Cd5SSeTe3 (R3m), -0.8% uniaxial deformation along [0001]; r2SCAN meta-GGA; V/N: 31.8 Å³/atom
VWIrAu (Pmmm); MS0; V/N: 14.5 Å³/atom
GaAsO4 (I-4); DFT (PBEsol); V/N: 16.4 Å³/atom; vs observed: GaAsO4 (P3121): volume = 13.63 Å³/atom (293 K, diffraction)
wurtzite SiGe (P63mc), pressurized to 4 GPa; HSE06 hybrid DFT; V/N: 20.5 Å³/atom
Na2CuAsTe4 (I-42m); DFT (PBEsol); V/N: 32.8 Å³/atom
MgTiZn2 (Fm-3m); DFT-LDA; V/N: 14.9 Å³/atom
calcium gallate (Cmcm); DFT-LDA; V/N: 10.2 Å³/atom; vs observed: CaGa2O4 (P21/c): volume = 13.29 Å³/atom (diffraction)
NbVS3Te (P3m1); SCAN+rVV10; V/N: 20.3 Å³/atom
AlScN2 (C2/m); SevenNet-l3i5 (machine-learned potential); V/N: 10.1 Å³/atom
HgZnSe2 (I-42d), pressurized to 4.5 GPa; MACE-MPA-0 (machine-learned potential); V/N: 25.0 Å³/atom
Cs2Ag2SeTe (P4mm); SevenNet-0 (machine-learned potential); V/N: 34.6 Å³/atom
NaAlSe2 (C2), +1.2% uniaxial deformation along [010]; DFT (PBEsol); V/N: 37.0 Å³/atom; vs observed: unstrained NaAlSe2 (C2/c): volume = 24.88 Å³/atom (diffraction)